[LDA] monoclinic SnSi7 [P21/m], uniaxially strained by +1.6% along [001]: density of states within about 0.4 eV of the Fermi energy = 0.132 states/eV per atom, strain-induced change in total energy = 2.117 meV atom⁻¹, axial stress under uniaxial loading (tensile positive) = 2.027 GPa
[PBE] tetragonal tungsten silicide [I4/mmm], -3.6% isotropic strain within the (001) plane: density of states within about 0.2 eV of the Fermi energy = 0.128 states/eV per atom, strain-induced change in total energy = 60.93 meV atom⁻¹, average in-plane stress (σxx + σyy)/2 (tensile > 0) = -20.91 GPa
[PBE] tetragonal LaIrGe3 [I4mm], at p = 4 GPa (remark: without LO-TO splitting): highest phonon wavenumber at q = 0 (without LO–TO splitting) = 260 cm-1
[r²SCAN] trigonal In2AsSb [P3m1], +3% isotropic strain within the (0001) plane: calculated electronic band gap = 0.00 eV [lab value: InAs0.50Sb0.50 (alloy, zinc blende, F-43m): band gap 0.11 eV (film, 5 K, magneto-infrared transmission)]
[LDA] wurtzite magnesium telluride [P63mc], uniaxially strained by +2% along [1-100]: conduction-band effective mass = 0.16 m_0
[PBE] monoclinic HgZnSnSe2S2 [C2]: calculated direct band gap = 0.947 eV
[r²SCAN] Tc2Al [I4/mmm], -2.25% uniaxial strain along [001]: density of states within about 0.2 eV of the Fermi energy = 0.537 states/eV per atom, mean Fermi velocity ⟨vF⟩ = 4.488 10⁵ m/s, strain-induced change in total energy = 3.893 meV atom⁻¹, axial stress under uniaxial loading (tensile positive) = -3.936 GPa
[r²SCAN] rutile magnesium difluoride: static dielectric constant = 5.1 [lab value: static permittivity 5.5]
[PBEsol] hexagonal zirconium(III) nitride [P63/mmc], constrained to the TaN lattice: B0 = 411 GPa [lab value: unstrained ZrN (Fm-3m): bulk modulus 216 GPa (single crystal, from measured single-crystal elastic constants)]
[PBEsol] orthorhombic IrCoAl4 [Cmmm], uniaxially strained by +1.5% along [100]: cell parameter a = 5.499 Å, unit-cell parameter b = 8.351 Å, unit cell dimension c = 4.153 Å, mass per unit volume = 6.253 g cm⁻³, avg. NN distance rNN = 2.478 Å, minimum first-shell distance around Ir = 2.500 Å
[PET-MAD-S 1.6 (machine-learned potential)] tetragonal WCrO6 [P4/nmm]: B0 = 58 GPa
[LDA] cubic RuSi2 [Fm-3m], constrained to the NiSi2 lattice: density of states within about 0.2 eV of the Fermi energy = 0.646 states/eV per atom, mean Fermi velocity ⟨vF⟩ = 6.145 10⁵ m/s
[PBE+U] CePd2Si2 [I4/mmm] (remark: doubtful): density of states within about 0.2 eV of the Fermi energy = 1.155 states/eV per atom
[MACE-MPA-0 (machine-learned potential)] ZrSnS4, 2D sheet, +1% in-plane uniaxial strain perpendicular to the shortest lattice vector: lowest ω_opt(Γ) (< 0 if imaginary) = 49.31 cm-1
[PBEsol] rhombohedral BaFe2HfO6 [R3], -3.6% isotropic strain within the (0001) plane (remark: doubtful): hole effective mass (harmonic mean over directions) = 2.440 m_0
[HSE06@PBE] Sb4SSe2Te3, 2D sheet (remark: doubtful): valence band maximum below the vacuum level = 5.46 eV
[PBE] RuVO4 [Cmmm], at 5 GPa: V/N = 10.1 A^3/atom
[LDA] monoclinic Ga2TeSe [Cm], under +3% shear between [100] and [010]: density of states within about 0.2 eV of the Fermi energy = 0.018 states/eV per atom, strain-induced change in total energy = 1.775 meV atom⁻¹, shearing stress (τ) = 0.715 GPa
[PBEsol] Mg3Sb2 [P-3m1], +1.6% uniaxial strain along [0001]: cell parameter a = 4.542 Å, unit cell dimension c = 7.295 Å, mass per unit volume = 4.033 g cm⁻³, avg. NN distance rNN = 2.879 Å, minimum first-shell distance around Sb = 2.825 Å, longest Sb–X distance (X = first-shell neighbor) = 3.092 Å [lab value: unstrained Mg3Sb2 (hexagonal, P-3m1): density 4 g/cm³; unstrained Mg3Sb2 (α, hP5, P-3m1): a = 4.58 Å]
[LDA] trigonal SnSeTe [P-3m1]: V/N = 27.3 A^3/atom
[PBEsol] tetragonal CaMgTe2Se8 [I-4], at p = 4 GPa: cell parameter a = 6.197 Å, unit cell dimension c = 15.01 Å, mass per unit volume = 5.482 g cm⁻³, avg. NN distance rNN = 2.658 Å
[PBEsol] orthorhombic Na4Au2SbAs [Amm2], +1.5% isotropic strain within the (100) plane (remark: doubtful): conduction-band effective mass = 0.12 m_0
[PBE+D3(BJ)] GaVGe2 [R3m], at 3 GPa: density of states within about 0.2 eV of the Fermi energy = 0.697 states/eV per atom, mean Fermi velocity ⟨vF⟩ = 4.308 10⁵ m/s
[r²SCAN] h-boron nitride (remark: doubtful: it includes the strain energy of another functional's geometry): total-energy difference E − E_P-6m2 = 1.76 meV atom⁻¹
[LDA] rhombohedral nickel trialuminide [R-3m], +1.5% isotropic strain within the (0001) plane (remark: doubtful): mean Fermi velocity ⟨vF⟩ = 6.249 10⁵ m/s, strain-induced change in total energy = 3.429 meV atom⁻¹
[optB88-vdW] trigonal GeBi3SbSe7 [P3m1]: calculated direct band gap = 0.233 eV
[LDA] trigonal MgZnO2 [P3m1] (remark: doubtful: it includes the strain energy of another functional's geometry): formation energy = -2.18 eV/atom
[PBEsol0] monoclinic Sc3InN4 [C2/m], C2/m-type order, 46% pairs of dissimilar atoms: calculated electronic band gap = 2.40 eV
[LAK] orthorhombic LuHfNbAl [Pmm2]: density of states within about 0.2 eV of the Fermi energy = 1.082 states/eV per atom, mean Fermi velocity ⟨vF⟩ = 2.642 10⁵ m/s
[PET-OMAD-S (machine-learned potential)] trigonal Al2NP [P3m1], -1% isotropic strain within the (11-20) plane: lowest ω_opt(Γ) (< 0 if imaginary) = 143.3 cm-1
[BLYP] La2PtZn [P4/mmm]: formation energy = -0.78 eV/atom
[HSE06@PBE] orthorhombic PbGeO2 [Cmc21]: calculated electronic band gap = 2.31 eV